Simulation summary

Crystal, Space group, Theory, Cell volume per atom [Å3/atom], observed
Zr4Os2C, Fd-3m, r2SCAN meta-GGA, 17, -
orthorhombic Ti6NbIn5, "Cmmm, orthorhombic", r2SCAN meta-GGA, 19, -
cubic Rb2LiMoF6, "Fm-3m, cubic", r2SCAN+U, 15, -
BaCoNiGe2, I-4m2, r2SCAN meta-GGA, 20, -
orthorhombic SrSc4S6, "Cmcm, orthorhombic", r2SCAN meta-GGA, 20, -
hexagonal BaLaPt8B2, "P6/mmm, hexagonal", r2SCAN meta-GGA, 17, -
tetragonal OsGa3, "P4_2/mnm, tetragonal", r2SCAN meta-GGA, 18, -
hexagonal Hf5Ga3S, "P6_3/mcm, hexagonal", r2SCAN meta-GGA, 18, -
monoclinic Ni8SbAs2, "C2/m, monoclinic", r2SCAN meta-GGA, 12, -
ZnBeS2, R3m, r2SCAN meta-GGA, 17, -
hexagonal BaNi3S3, "P6_3/m, hexagonal", r2SCAN meta-GGA, 18, -
orthorhombic Ti2VB2, "Immm, orthorhombic", r2SCAN meta-GGA, 11, -
monoclinic Bi2CoTiO6, "P2_1/c, monoclinic", r2SCAN+U, 12, -
tetragonal Mn2FePt, "I-4m2, tetragonal", r2SCAN meta-GGA, 14, -
monoclinic VCr3Mn2, "Cm, monoclinic", r2SCAN meta-GGA, 13, -
W2CuAl5, P4/mmm, r2SCAN meta-GGA, 14, -
hexagonal Zr6CoSn2, "P-62m, hexagonal", r2SCAN meta-GGA, 21, -
monoclinic Sr5CrN5, "C2/m, monoclinic", r2SCAN meta-GGA, 21, -
monoclinic ScCu3Zn9, "C2/m, monoclinic", r2SCAN meta-GGA, 14, -
orthorhombic Pa2H2Te3, "Immm, orthorhombic", r2SCAN meta-GGA, 23, -
hexagonal Rb6MnS4, "P6_3mc, hexagonal", r2SCAN+rVV10, 32, -
monoclinic LaMgPtAl, "C2/m, monoclinic", r2SCAN meta-GGA, 22, -
cubic MgTiRuIr, "F-43m, cubic", r2SCAN meta-GGA, 15, -
Ni6OF11, Cm, r2SCAN+U, 11, -
monoclinic KPuO(PO4), "C2/c, monoclinic", r2SCAN meta-GGA, 15, -
Tl2PaSb2Se6, C2/m, r2SCAN+rVV10, 31, -
monoclinic C5H9Cl5MoNO2, "P2_1, monoclinic", r2SCAN+rVV10, 13, "volume 13.18 Å³/atom (100 K, diffraction)"
La3AgAu, Cmcm, r2SCAN meta-GGA, 30, -
hexagonal Hf5Co3, "P6_3/mcm, hexagonal", r2SCAN meta-GGA, 17, -
monoclinic Cs3PmTm2Te6, "C2/m, monoclinic", r2SCAN+rVV10, 39, -
hexagonal AuVS2, "P6_3/mmc, hexagonal", r2SCAN meta-GGA, 17, volume 16.49 Å³/atom (diffraction)
NiRh2Zn3, P-3m1, r2SCAN meta-GGA, 13, -